Crystal & Space group & Case & Functional & Remark & Result & expt. \\
\hline
ordered CdSe$_{0.5}$Te$_{0.5}$ & I-42d, no. 122 & under 2 GPa & WC & - & average volume per atom 29.7 Å3/atom & - \\
Rb$_2$TiBr$_4$Cl$_2$ & I4/mmm, no. 139 & - & r2SCAN & - & unit cell dimension a 7.422 Å; unit-cell edge length c 10.21 Å; density 3.599 g/cm3; mean nearest-neighbour distance 2.715 Å & - \\
Ta4AuC2P & P-6m2 & - & OFR2 & - & formation energy per atom -0.66 eV per atom & - \\
K$_2$ScInCl$_6$ & R-3, no. 148 & - & PBEsol & - & formation energy per atom -1.86 eV per atom & - \\
ScVO$_4$ & P2/c, no. 13 & ε_[010] = -0.8%, uniaxial & PBEsol & without LO-TO splitting & maximum zone-center phonon frequency (no LO-TO splitting) 848 1/cm & unstrained ScVO4 (I41/a): highest zone-centre phonon = 826.1 cm⁻¹ (powder, Raman) \\
CaAl$_2$Te$_2$Se$_2$ & Pnc2, no. 30 & - & PBEsol & - & formation energy per atom -0.96 eV per atom & - \\
AgCl6Fr2In & Fm-3m & - & r2SCAN & doubtful & hole effective mass (harmonic mean over directions) 0.738 m₀ & - \\
YTiN & P4/nmm, no. 129 & - & r2SCAN & - & lowest optical-branch frequency at the BZ center (negative for an imaginary mode) 146.6 1/cm & - \\
Ca$_2$CuO$_3$ & Immm, no. 71 & ε_[001] = +0.5%, uniaxial & r2SCAN & without LO-TO splitting & maximum zone-center phonon frequency (no LO-TO splitting) 666 1/cm & unstrained Ca2CuO3 (Immm): highest zone-centre phonon = 670 cm⁻¹ (powder, FTIR transmission) \\
BaAuSn & Imm2, no. 44 & - & PBEsol & doubtful: two programs disagree under PBEsol & average volume per atom 28.0 Å3/atom & - \\
Sr$_2$Sb$_2$O$_5$ & C2/m, no. 12 & - & LDA & doubtful: it relaxed to a cell whose proportions differ from the given one's by over 8% & m$_e$* 1.88 m₀ & - \\
CaMg & Pm-3m & on the lattice of CaZn & AM05 & without LO-TO splitting & maximum zone-center phonon frequency (no LO-TO splitting) 279 1/cm & - \\
Ca$_3$Mn$_2$O$_5$ & Immm, no. 71 & - & WC & doubtful: it includes the strain energy of another functional's geometry & formation energy per atom -2.61 eV per atom & - \\
MgGaAlSeS$_2$Te & P1, no. 1 & (001) biaxial strain, ε = +1.6% & r2SCAN & - & average volume per atom 25.9 Å3/atom & - \\
BaPtBiO6 & P312 & - & PBEsol & - & formation energy per atom -1.27 eV per atom & - \\
SrLa$_2$S$_2$F$_4$ & I4/mmm, no. 139 & (001) biaxial strain, ε = +0.5% & HISS+SOC & - & calculated bandgap energy 3.10 eV & - \\
Ag7Si & Fm-3m & - & r2SCAN & without LO-TO splitting & maximum zone-center phonon frequency (no LO-TO splitting) 180 1/cm & - \\
La$_2$IrAg & R3m, no. 160 & using the La$_2$NiAg cell parameters & r2SCAN & - & calculated bandgap energy 0.00 eV & - \\
Ta$_2$AgPt$_5$ & P4/mmm, no. 123 & - & PBEsol & - & lowest optical-branch frequency at the BZ center (negative for an imaginary mode) 87.65 1/cm; phonon-limited basal-plane resistivity at 300 K 17.55 uOhm cm; c-axis electron-phonon resistivity at 300 K 16.92 uOhm cm; λ$_{ep}$ 0.213; electron mean free path λ (300 K) 11.38 nm & - \\
ZrSbSe & Immm, no. 71 & - & MS-PBEl & - & average volume per atom 23.4 Å3/atom & - \\
Au3Si & P63/mmc & - & PBEsol & - & average volume per atom 16.7 Å3/atom & - \\
Mg$_3$MnSe$_2$Te$_2$ & R3m, no. 160 & - & HSE06 & not the ground state; without LO-TO splitting & maximum zone-center phonon frequency (no LO-TO splitting) 313 1/cm & - \\
In$_2$GaAlP$_4$ & P3m1, no. 156 & under 8 GPa & GAM & without LO-TO splitting & maximum zone-center phonon frequency (no LO-TO splitting) 478 1/cm & - \\
ordered Zn$_{0.5}$Cd$_{0.5}$N$_6$ & P1, no. 1 & - & PBEsol & - & lowest optical-branch frequency at the BZ center (negative for an imaginary mode) 49.26 1/cm; relative permittivity ε$_r$ (electronic contribution, averaged over directions) 3.068; direction-averaged n(0) 1.752 & - \\